When the trigonal HfOTe (11-20) surface [P3m1, #156] (t<sub>film</sub> = 3.5 Å) is calculated with optB88-vdW, the ionisation energy is 6.0 eV.
When a sheet of Hf3S4Se2 [C2/m] (2 layers) is calculated with PBE+D3(BJ), the hole eff. mass (directional harmonic avg.) is 0.218 mₑ.
When triclinic SnCSi<sub>4</sub> [P1, #1] is calculated with PBEsol, the bulk modulus K is 101 GPa.
When the hcp Y (10-10) surface [P6<sub>3</sub>/mmc, #194] (t<sub>film</sub> = 9.3 Å) is calculated with PBE, the DOS within ~0.2 eV of E<sub>F</sub> is 1.952 states/eV per atom.
When Cu3Au-type PdAu<sub>3</sub> is calculated with PBE, the heat of formation is -0.1 eV atom⁻¹. Measurements on PdAu3 (alloy, Fm-3m) find a formation enthalpy of -32 kJ/mol (298 K, direct reaction calorimetry).
We ran LDA on rhombohedral ordered GaP<sub>0.4</sub>As<sub>0.6</sub> [R3m, #160] and found that its theoretical maximum gap around the Fermi energy is 0.660 eV and its theoretical gap between the highest occupied and lowest unoccupied levels is 0.660 eV. In experiments on GaP0.4As0.6 (alloy, F-43m), the band gap is 1.91 eV (300 K).
When Ge3Sn3N8 [R-3m] is calculated with r2SCAN, the highest phonon frequency at q = 0 for the cell used in the calculation is 817.9 cm⁻¹.
When a free-standing 2D crystal of SmSI-type HfNCl (1 ML) is calculated with PBEsol, the ionisation energy is 6.7 eV.
When the (100) surface of θ-Al2Cu [I4/mcm] (8.9 Å film) is calculated with AM05, the DOS within ~0.2 eV of E<sub>F</sub> is 0.398 states/eV per atom.
When the orthorhombic Ga<sub>2</sub>AsCl (100) surface [Pmn2<sub>1</sub>, #31] (t<sub>film</sub> = 4.0 Å) is calculated with PBEsol, the electron affinity χ is 4.1 eV.
When the rhombohedral ordered Cd<sub>0.4</sub>Zn<sub>0.6</sub>S (11-20) surface [R3m, #160] (t<sub>film</sub> = 5.9 Å) is calculated with PBEsol+D3(BJ), the electron affinity χ is 3.6 eV.
We ran PBE on monoclinic Cu<sub>3</sub>AlIn<sub>2</sub>O<sub>6</sub> [C2/m, #12] (remark: doubtful: it includes the strain energy of another functional's geometry) and found that its heat of formation is -1.4 eV atom⁻¹.
We ran LDA on a free-standing 2D crystal of W<sub>3</sub>Se<sub>4</sub>S<sub>2</sub> and found that its highest phonon frequency at q = 0 for the cell used in the calculation is 400.9 cm⁻¹.
We ran WC on orthorhombic Zr<sub>3</sub>WRu<sub>2</sub>Si<sub>3</sub> [Amm2, #38] and found that its DOS within ~0.4 eV of E<sub>F</sub> is 0.408 states/eV per atom.
When Pd on the Co site (Pd<sub>Co</sub>) (next to 4 Si and 4 V) in trigonal Co<sub>3</sub>V<sub>2</sub>Si<sub>4</sub> [P-3m1, #164] (16.7% Pd doping) is calculated with PBEsol, the DOS within ~0.4 eV of E<sub>F</sub> is 0.603 states/eV per atom.
When the ilmenite-type MgSnO<sub>3</sub> (11-20) surface (t<sub>film</sub> = 5.3 Å) is calculated with HSE06, the theoretical E<sub>g</sub> (direct) is 3.597 eV.
When AlAs is calculated with vdW-DF-cx, the volume is 23 Å^3/atom. When it is measured, the volume is 22.67 Å³/atom (diffraction).
When the trigonal ordered Sc<sub>0.5</sub>In<sub>0.5</sub>N (11-20) surface [P3m1, #156] (t<sub>film</sub> = 3.5 Å) is calculated with PBE, the theoretical E<sub>g</sub> (direct) is 1.698 eV.
We ran r2SCAN on the monoclinic TiGeSi (001) surface [P2/c, #13] (t<sub>film</sub> = 8.6 Å) (remark: doubtful: it includes the strain energy of another functional's geometry) and found that its E<sub>surf</sub> is 1.7 J/m2.
When the tetragonal RbMnTe<sub>2</sub> (100) surface [I-4m2, #119] (t<sub>film</sub> = 8.6 Å) is calculated with PBEsol, the total magnetic moment per atom is 1.0 μB per atom.
When the wurtzite CdS (10-10) surface (t<sub>film</sub> = 14.3 Å) is calculated with LDA (remark: doubtful: it includes the strain energy of another functional's geometry), the E<sub>surf</sub> is 0.5 J/m2.
We ran PBE on the (11-20) surface of CuPt-ordered Ga2PAs [R3m] (4.0 Å film) and found that its E<sub>surf</sub> is 0.5 J/m2.
We ran PBE on the cubic MnFePtGa (110) surface [F-43m, #216] (t<sub>film</sub> = 6.3 Å) and found that its average nearest-neighbour interatomic distance is 2.559 Å, its slab thickness between the outermost nuclei is 4.545 Å and its shortest interatomic distance is 2.515 Å.
When hexagonal Ir<sub>11</sub>Ni [P-6m2, #187] is calculated with WC, the DOS within ~0.4 eV of E<sub>F</sub> is 1.295 states/eV per atom.